Calculations on TiPd3 [Pmmn] with r²SCAN yield a cell volume per atom of 14.9 Å³/atom. In the lab, TiPd3 (Pm-3m) shows a volume of 13.94 Å³/atom (diffraction).
Calculations on SnNb₂Hf [P2₁/m] with PET-OMat-S (machine-learned potential) yield a modulus of rigidity (Hill average) of 45.27 GPa, an E_VRH of 122.1 GPa, a ν_VRH of 0.348, a polycrystalline P-wave velocity of 4.454 km/s, a shear sound speed (polycrystalline) of 2.149 km/s and a Debye temperature derived from elastic moduli of 263.0 K.